DFT results

Cs7Ag4 [No. 12] by PBEsol => bulk modulus B0 5 GPa
Ba3Hf4Ta4O21 [No. 158] by r2SCAN => bulk modulus B0 134 GPa
LiBTe2 [No. 122] by r2SCAN => bulk modulus B0 43 GPa
Te2S [C2] by r2SCAN => bulk modulus B0 15 GPa
TiTa2N3 [No. 194] by r2SCAN => bulk modulus B0 329 GPa
RuBe3 [No. 139] by r2SCAN => bulk modulus B0 189 GPa
Mg6SeS5 [No. 12] by r2SCAN => bulk modulus B0 77 GPa
orthorhombic SiAs2 [Pbam], no spin by r²SCAN+rVV10 => bulk modulus B0 25 GPa
AgCuSb2Se4 [No. 14] by r2SCAN => bulk modulus B0 38 GPa
samarium orthovanadate [No. 14] by r²SCAN+U => bulk modulus B0 117 GPa [experimental value: SmVO4 (I41/amd): bulk modulus = 129 GPa (powder, high-pressure X-ray diffraction in methanol-ethanol-water)]
Ac4IrCSeI [No. 156] by r2SCAN => bulk modulus B0 48 GPa
LiPdH2 [No. 123] by PBEsol => bulk modulus B0 119 GPa
K3Pb5ThF17 [P1] by r2SCAN => bulk modulus B0 44 GPa
PtAg [No. 187] by r2SCAN => bulk modulus B0 181 GPa
nickel(IV) oxide [No. 227] by r²SCAN+U => bulk modulus B0 123 GPa
Ti6NbCN6 [No. 194] by r2SCAN => bulk modulus B0 297 GPa
Sc4MgPdAu9 [No. 79] by r2SCAN => bulk modulus B0 125 GPa
MnRuAl3 [No. 99] by r2SCAN => bulk modulus B0 144 GPa
VCr3Si [No. 160] by r2SCAN => bulk modulus B0 153 GPa
FePd15O16 [No. 69] by r²SCAN+U => bulk modulus B0 177 GPa
TmCuMgS3 [No. 160] by r²SCAN+rVV10 => bulk modulus B0 76 GPa
arsenious sulfide [No. 33] by r²SCAN+rVV10 => bulk modulus B0 16 GPa [experimental value: As2S3 (amorphous): bulk modulus = 13 GPa]
MgBe3NOF9 [No. 158] by r²SCAN+rVV10 => bulk modulus B0 58 GPa
MgGa3ZrN5 [R3m] by r2SCAN => bulk modulus B0 186 GPa